Calculated properties

At the r2SCAN+D3(BJ) level, SbSeBr (Cmc21) shows a computed energy gap of 1.11 eV. Experimentally, SbSeBr (SbSI type, Pnma) has a band gap of 1.84 eV.

According to GLLB-SC, monoclinic digallium triselenide (+4.5% biaxial (010) strain at constant perpendicular cell length) has a computed lowest direct bandgap of 2.063 eV. As measured, unstrained Ga2Se3 (Cc) has a band gap of 2.28 eV (optical absorption edge).

At the r²SCAN level, MoAl (P4/nmm) shows an atomic volume of 15.2 Å^3/atom.

According to r2SCAN+D3(BJ), SrCaHf2N4 (P4mm) (+1.6% biaxial strain in the (001) plane, other dimensions held) has an E_strained − E_unstrained of 7.442 meV atom⁻¹ and a half-trace of the in-plane stress tensor (compression negative) of 4.503 GPa.

According to rVV10, NbSn2S2Se4 (P3m1, No. 156) has an E_f of -0.49 eV per atom.

According to PET-MAD-S 1.6 (machine-learned potential), magnesium hexafluorostannate (MgSnF6) (Fm-3m, No. 225) has an isotropic aggregate V_P of 6.211 km/s, a transverse acoustic velocity v_T in polycrystalline form of 3.400 km/s and a Debye temperature derived from elastic moduli of 454.7 K.

According to r²SCAN, SrCd2Br5Cl (Cm, No. 8) has a computed lowest direct bandgap of 3.736 eV.

According to LDA, In2SSe2 (R-3m) has an E_f of -0.54 eV per atom.

According to MACE-MPA-0 (machine-learned potential), luzonite Cu3AsS4 (remark: without LO-TO splitting) has an ω_max(Γ) of 288 cm-1.

At the GGA-PBEsol level, RbLi2Sb (Amm2) shows a computed lowest direct bandgap of 0.623 eV.

At the HSE level, YSnSb2 (P4/mmm, No. 123) shows a computed energy gap of 0.00 eV.

At the HLE17 level, Fr2Na3Cl5 (C2/m, No. 12) shows a computed energy gap of 6.17 eV.

At the GGA-PBEsol level, ZrTi7C2N2 (Imm2, No. 44) shows a computed energy gap of 0.00 eV.

According to HSEsol, L12 Mn3Ge (Pm-3m) (-2% biaxial strain in the (001) plane) has a computed energy gap of 0.00 eV. As measured, unstrained Mn3Ge (phase not stated) has a band gap of 0 eV (a metal, no gap).

At the r²SCAN level, RhNbO4 (I4_1md, No. 109) shows an atomic volume of 11.2 Å^3/atom.

According to GGA-PBEsol, CuLaO2 (R-3m, No. 166) (remark: doubtful) has a harmonic mean of the directional hole effective masses of 1.296 m_e.